Volume, by material and method

K2CdP2O7 (C2/c)
- calculated, r2SCAN: 13.86 Å³/atom
- expt.: 13.78 Å³/atom (diffraction)

C20H12B2Br2 (P21/c)
- calculated, r²SCAN+rVV10: 10.68 Å³/atom
- expt.: 11.03 Å³/atom (123 K, diffraction)

CeZn5 (P6/mmm)
- calculated, r2SCAN: 17.44 Å³/atom
- calculated, PBEsol: 16.71 Å³/atom
- calculated, MACE-MPA-0 (machine-learned potential): 17.74 Å³/atom
- expt.: 18.21 Å³/atom (diffraction)
- expt.: 18.06 Å³/atom (diffraction)

CuAu-type NbIr
- calculated, r2SCAN: 15.84 Å³/atom
- calculated, PBE0: 15.64 Å³/atom
- calculated, LDA: 15.29 Å³/atom
- expt.: 15.65 Å³/atom (diffraction)
- expt.: 15.67 Å³/atom (diffraction)
- expt.: 15.68 Å³/atom (diffraction)
- expt.: 15.66 Å³/atom (diffraction)

C3H4N4O (P21/c)
- calculated, r²SCAN+rVV10: 8.67 Å³/atom
- expt.: 9.48 Å³/atom (298 K, diffraction)

KGaP4O12 (C2/m)
- calculated, r2SCAN: 14.47 Å³/atom
- expt.: 14.46 Å³/atom (diffraction)

Yb4Ge3O9F6 (Cmcm)
- calculated, r2SCAN: 12.55 Å³/atom
- expt.: 12.70 Å³/atom (diffraction)

Eu2PdH4 (Pnma)
- calculated, r2SCAN: 13.58 Å³/atom
- expt.: 13.93 Å³/atom (diffraction)

Ba2CoB6O12 (R-3)
- calculated, PET-OMat-S (machine-learned potential): 12 Å³/atom
- calculated, PBEsol: 11.25 Å³/atom
- calculated, r²SCAN+U: 11.47 Å³/atom
- expt.: 11.51 Å³/atom (diffraction)

Ba2Ca(HPO4)2(H2PO4)2 (P21/c)
- calculated, r2SCAN: 11.76 Å³/atom
- expt.: 11.74 Å³/atom (293 K, diffraction)

pilsenite (Bi4Te3) (R-3m)
- calculated, PBE: 35.99 Å³/atom
- calculated, HSE06: 35.22 Å³/atom
- calculated, LDA: 33 Å³/atom
- expt.: 34.22 Å³/atom (diffraction)

Cu2S (P43212)
- calculated, PBEsol: 14.1 Å³/atom
- calculated, r2SCAN: 14.56 Å³/atom
- calculated, LDA: 13.79 Å³/atom
- expt.: 15.02 Å³/atom (diffraction)